First-principles data

HSE06@PBE gives the KNaTe(0 0 1) surface (No. 62) (thickness t = 4.7 Å) a theoretical smallest direct gap of 2.496 eV.
In the lab, MgSe (zinc blende, F-43m) shows a band gap of 4.05 eV (300 K). rSCAN predicts that rock-salt MgSe (No. 225) has a theoretical smallest direct gap of 3.383 eV.
HSE06@PBE predicts that a slab cut parallel to the (11-20) plane of LiInS2 (thickness ≈ 8 Å, indices referred to the ordered cell, Te substituted for the outermost S) has a theoretical smallest direct gap of 2.856 eV.
Experiment gives Ga0.75Al0.25As (alloy, F-43m) a band gap of 1.81 eV (film, 300 K, direct, reflectivity). PBE0@PBE predicts that the ordered Ga0.75Al0.25As(11-20) surface (No. 156) (thickness t = 6.1 Å) has a theoretical smallest direct gap of 2.190 eV.
Experiment gives bulk HfNCl (R-3m) a smallest direct gap of 4.0 eV (powder, optical spectroscopy). PBE0@PBE gives a two-dimensional (2D) nanosheet of FeOCl-type HfNCl (1L) a theoretical smallest direct gap of 4.042 eV.
HSE06@PBE gives the (100) surface of SnGeO4 (Cmmm) (12.9 Å film) a theoretical smallest direct gap of 2.391 eV.
HSE06@PBE gives Mg2AsI (P3m1) a theoretical smallest direct gap of 2.418 eV.
DFT (r2SCAN) predicts that α-Li2O has a theoretical smallest direct gap of 5.906 eV.